{"compound": "Si: silicon with 1 Ga, 1 N and 2 H added, and 1 Si removed, structure 5442eb", "method": "Our DFT code (PBEsol)", "ΔE vs. initial structure [eV]": -0.06}
{"compound": "PbTh3Si4O16", "space_group": "P1", "method": "r²SCAN+rVV10", "calculated direct gap E_g^dir [eV]": 1.80}
{"compound": "cubic Ni3Ga4", "space_group": "#230", "method": "DFT-r2SCAN", "volume [Å^3/atom]": 13.0, "lab value": "volume 13.27 Å³/atom (diffraction)"}
{"compound": "tetragonal AcZnSi", "space_group": "#109", "method": "DFT-r2SCAN", "E_form [eV/atom]": -0.63}
{"compound": "La2YRh2", "space_group": "R-3", "method": "r²SCAN+rVV10", "net spin moment [Bohr magnetons per atom]": 0.00}
{"compound": "cubic RbKSiF6", "space_group": "#216", "method": "an estimate of Eu²⁺'s light (r²SCAN+U ΔSCF and a learned potential's force constants)", "estimated Eu²⁺ Stokes shift [eV]": 0.15, "estimated spectral width of the luminescence band of divalent europium at room temperature [meV]": 148}
{"compound": "monoclinic Cs3AlS3", "space_group": "#12", "method": "DFT-r2SCAN", "density [g/cm^3]": 3.51, "energy above the convex hull of competing phases [meV/atom]": -34, "cohesive energy [eV/atom]": 3.57}
{"compound": "CoSi2–Si junction (type B, As fraction 2/3 in atomic layer 2, doping density N = 3 × 10²⁰ cm⁻³)", "method": "Our DFT code (LDA)", "Φ_Bn [eV]": -0.118, "ideal work of separation [J/m^2]": 2.74, "depth of the Fermi level in the slab's own bands [eV]": 0.12, "log₁₀ of the contact resistivity for n-type doping [Ω cm²]": -9.47}
{"compound": "cubic FeNiAl2", "space_group": "#225", "method": "DFT-r2SCAN", "volume [Å^3/atom]": 11.8}
{"compound": "monoclinic Mg2Cu2ZnGe", "space_group": "#12", "method": "DFT-r2SCAN", "net spin moment [Bohr magnetons per atom]": 0.00}
{"compound": "K2NiF4-type rubidium tetrafluorozincate", "method": "r²SCANh", "net spin moment [Bohr magnetons per atom]": 0.00}
{"compound": "CuAlO2, doped with 10^18.5 cm⁻³ Mg, grown at 800 °C with anion share 1 and copper share 1", "method": "Our DFT code (r²SCAN)", "remark": "in holes, at the solubility limit", "log10 of the maximum achievable doping in cm⁻³": 20.28}
{"compound": "Na2Zr6N7", "space_group": "P-3m1", "system": "(0001) surface", "method": "r²SCAN+rVV10", "surface energy γ [J/m^2]": 0.53}
{"compound": "tetragonal YTa5Ru4", "space_group": "#123", "system": "(001) face, another cut", "method": "DFT-r2SCAN", "surface energy γ [J/m^2]": 1.91}
{"compound": "orthorhombic CaGa", "space_group": "#63", "method": "r²SCAN+rVV10", "volume [Å^3/atom]": 25.4}
{"compound": "hexagonal LaNiGe", "space_group": "#187", "method": "DFT-r2SCAN", "density [g/cm^3]": 7.03, "cohesive energy [eV/atom]": 4.90, "DOS at the Fermi level [per eV per atom]": 0.866}
{"compound": "monoclinic K3VMo3O13·2H2O", "space_group": "#12", "method": "DFT-r2SCAN", "self-trapped electron level depth [eV]": 1.96, "stabilization energy due to electron self-trapping [eV]": 0.94, "depth of the self-trapped electron level on V [eV]": 1.96}
{"compound": "orthorhombic KBa4Au5", "space_group": "#63", "system": "(021) face", "method": "DFT-PBE", "surface energy γ [J/m^2]": 0.35}
{"compound": "monoclinic K2ZnH4 (potassium tetrahydridozincate)", "space_group": "#11", "system": "no spin", "method": "r²SCAN+rVV10", "density [g/cm^3]": 2.05, "cohesive energy [eV/atom]": 2.14}
{"compound": "Ba in a 8 nm thick Ga18In18N36 layer", "method": "VASP (HSE06 on PBE+U geometries)", "trap level above the valence band edge [eV]": 1.116, "barrier to non-radiative electron capture [eV]": 0.000740, "log10 of the trap-assisted (SRH) recombination lifetime [s]": -9.87, "decimal logarithm of the internal quantum efficiency at 10 amperes per square centimetre [%]": -1.96}
{"compound": "tetragonal Ba5B2O2N4", "space_group": "#139", "method": "DFT-r2SCAN", "volume [Å^3/atom]": 21.2}
{"compound": "pyrite-type nickel disulfide", "system": "(100) face, no spin", "method": "DFT-PBE", "electron work function [eV]": 4.97}
{"compound": "TbBeCl5", "space_group": "C2/c", "method": "r²SCAN+rVV10", "remark": "4f moments left out", "net spin moment [Bohr magnetons per atom]": 0.00}
{"compound": "rhombohedral PbTiO3 (lead titanate)", "space_group": "#160", "method": "DFT-r2SCAN", "density [g/cm^3]": 8.02, "energy above the convex hull of competing phases [meV/atom]": 12, "cohesive energy [eV/atom]": 5.74, "lab value": "PbTiO3 (tetragonal, P4mm): density 7.999 g/cm³ (single crystal)"}
{"compound": "orthorhombic NaCaPd2P2", "space_group": "#26", "method": "DFT-r2SCAN", "volume [Å^3/atom]": 19.5}
{"compound": "F–Si–Si–Br dimers at +1.5% strain", "method": "Quantum ESPRESSO (PBE, equivalent core)", "right-atom Si 2p BE shift [eV]": 0.51}
{"compound": "rhombohedral Nd4Ti3O12", "space_group": "#148", "method": "DFT-HSE06", "remark": "4f levels left out", "calculated E_gap [eV]": 4.57}
{"compound": "tetragonal TlBePS4", "space_group": "#82", "method": "r²SCAN+rVV10", "E_form [eV/atom]": -0.64}
{"compound": "NC–Si–NH–Si(O)–F dimers at +1% strain", "method": "DFT-PBE", "energy cost of strain and steric crowding [eV per dimer]": 0.76, "E_ion [eV]": 6.70}
{"compound": "tetragonal TiGeSi2O8", "space_group": "#115", "method": "r²SCAN+rVV10, averaged at 300 K", "average hole effective mass [m0]": 3.99}
{"compound": "monoclinic SrSn3S4", "space_group": "#8", "method": "DFT-r2SCAN", "E_form [eV/atom]": -0.98}
{"compound": "tetragonal Nb3Rh2In2", "space_group": "#139", "method": "r²SCAN+rVV10", "net spin moment [Bohr magnetons per atom]": 0.00}